First-principles data

According to GGA-PBEsol, CaTh31 [Pm-3m] has a magnetic moment per atom of 0.00 μ_B/atom.

At the r²SCAN+rVV10 level, the AuAsTe(100) surface [C2/m] shows a work function φ of 4.36 eV.

According to a learned potential, on slabs that it relaxed and DFT didn't, stannite-type Cu2HgGeTe4 has a Wulff-averaged surface energy from slabs optimized by a machine learning interatomic potential without DFT relaxation of 0.48 J m⁻², a Wulff area fraction of the main facet family from slabs relaxed with a machine-learning potential but not with DFT of 29 %, a flatness of the equilibrium crystal shape from slabs relaxed with a machine-learning potential rather than DFT of 1.17, a Wulff shape elongation (MLIP-relaxed slabs, no DFT relaxation) of 1 and a Wulff particle sphericity Ψ (surface slabs relaxed by a machine-learning force field, not DFT) of 0.96.

According to r²SCAN, TiNi3-type ThPd3 has a shear modulus of 53 GPa and a modulus of elasticity in tension of 142 GPa.

At the r²SCAN level, FePS [P21/c] shows a calculated density of 5.06 g/cm³, an energy above the lowest-energy combination of other phases of 37 meV atom⁻¹ and an atomisation energy per atom of 4.13 eV atom⁻¹. Experimentally, FePS (P21/c) has a density of 4.84 g/cm³ (arsenopyrite type, 298 K, X-ray density).

According to BEEF-vdW, on RPBE's structures, the Hf3Ru3SnAs2(11-21) surface [P-62m] has a BEEF-vdW oxygen adsorption energy E_ads of -2.15 eV.

At the r²SCAN level, Cr5Si3 [I4/mcm] shows a ΔHf of -0.19 eV atom⁻¹. Measurements on Cr5Si3 (I4/mcm) find a formation enthalpy of -270 kJ/mol.

At the RPBE level, the Rh3Te8(10-11) surface [R-3] shows a ΔE_H (RPBE) of -0.172 eV, a RPBE Ead(CO) of -1.06 eV and a RPBE-calculated ΔE_ads(H) − ΔE_ads(CO) of 0.89 eV.

According to r²SCAN, ScTaN2 [R-3m] has a ΔHf of -1.72 eV atom⁻¹.

At the r²SCAN level, Rb2NiO2 [I4/mmm] shows a maximum on-site magnetic moment of 1.28 Bohr magnetons, a magnetisation μ0M of 0.00 T and an energetic preference for ferromagnetism over the lowest-lying alternative ordering of -5 meV per magnetic atom.

According to r²SCAN+U, BaSm2CoO5 [Immm] (remark: 4f moments left out) has a magnetic moment per atom of 0.00 μ_B/atom.

At the r²SCAN+U+rVV10 level, LiMnI3 [C2/m] shows a maximum on-site magnetic moment of 4.50 Bohr magnetons, a magnetisation μ0M of 0.00 T and an energetic preference for ferromagnetism over the lowest-lying alternative ordering of -19 meV per magnetic atom.

At the r²SCAN level, Lu2CSe [R-3m] shows a ΔHf of -1.40 eV atom⁻¹.

At the the study of adsorption in HSE06 (starting from r²SCAN's structures) level, the 3R-silver indium oxide(01-12) surface (remark: at this coverage) shows an OH adsorption energy (HSE06) of 1.96 eV.

According to HSE, ZnNiGeO4 [P4122] has a maximum on-site magnetic moment of 1.70 Bohr magnetons, a magnetisation μ0M of 0.00 T and an energetic preference for ferromagnetism over the lowest-lying alternative ordering of -2 meV per magnetic atom.

According to r²SCAN, Rb16K7CrRh8Cl48 [P1] (remark: the magnetic order is undecided) has a maximum on-site magnetic moment of 3.39 Bohr magnetons, a magnetisation μ0M of 0.01 T and an energetic preference for ferromagnetism over the lowest-lying alternative ordering of -3 meV per magnetic atom.

According to r²SCAN, LaSF [P4/nmm] has a volume per atom of 19.1 Å^3/atom. Experimentally, LaSF (P4/nmm) has a volume of 19.09 Å³/atom (diffraction).

According to r²SCAN, the strontium orthostannate(001) surface [P42/ncm] has a semi-local DFT electron affinity (EA) of 0.94 eV and a semi-local DFT ionization potential (IP) of 4.62 eV.

According to r²SCAN+rVV10, Na2AgGdBr6 [C2] (remark: the magnetic order is undecided) has a maximum on-site magnetic moment of 6.97 Bohr magnetons, a magnetisation μ0M of 0.28 T and an energetic preference for ferromagnetism over the lowest-lying alternative ordering of 0.0 meV per magnetic atom.

At the r²SCAN level, LaNi8P2 [C2/m] shows a ΔHf of -0.49 eV atom⁻¹.

According to r²SCAN, against HSE06's band edges, iron at an interstitial site in Ag2MgGeO4 [I-4] has a deepest defect transition level, from the nearer of the VBM and CBM of 0.43 eV.

At the r²SCAN+rVV10 level, the KCd2Sb2(103) surface [I4/mmm] shows a work function φ of 3.76 eV.

According to derived from HSE06, and from the study of self-trapping (r²SCAN, with the carrier's self-interaction removed), with any spin-orbit correction, Cs2S3 [Cmc21] has a calculated Eg (incl. any SOC shift) − small electron polaron level depth of 0.71 eV.

At the r²SCAN level, clinokurchatovite (CaMgB2O5) shows a shear modulus of 61 GPa and a modulus of elasticity in tension of 155 GPa.

According to r²SCAN, the (10-1) surface of Ga24Si5CO48 [P2/m] has an E_surf of 1.12 J m⁻².

According to r²SCAN, the Ni2Bi3(0001) surface [R-3c] has a H adsorption energy (r2SCAN) of 0.252 eV, an adsorption energy of CO calculated with the r²SCAN functional of -0.27 eV and a r2SCAN adsorption energy of H relative to that of CO of 0.53 eV.

At the G0W0 from r²SCAN level, orthorhombic CaZrO3 [Pnma] shows a calculated QP gap at the G0W0 level of 6.30 eV.

At the r²SCAN level, D022-TiGa3 shows a calculated density of 6.91 g/cm³, an energy above the lowest-energy combination of other phases of -35 meV atom⁻¹, an atomisation energy per atom of 3.70 eV atom⁻¹ and a DOS at the Fermi level of 0.33 per eV per atom.

At the r²SCAN+rVV10 level, Sc2Sb [P4/nmm] shows a volume per atom of 23.0 Å^3/atom. Experimentally, Sc2Sb (P4/nmm) has a volume of 23.09 Å³/atom (293 K, diffraction).

According to r²SCAN, BaAg2GeS4 [I222] has a volume per atom of 23.9 Å^3/atom. When BaAg2GeS4 (I-42m) is measured, the volume is 23.36 Å³/atom (diffraction).

According to HSE, zinc-blende GaAs [F-43m] has a calculated VBM–CBM gap of 1.28 eV. In experiments on GaAs (F-43m), the band gap is 1.4 eV (cubic, 298 K).

According to r²SCAN, the (130) surface of ThNi5Si3 [Cmcm] (no spin) has an E_surf of 1.91 J m⁻².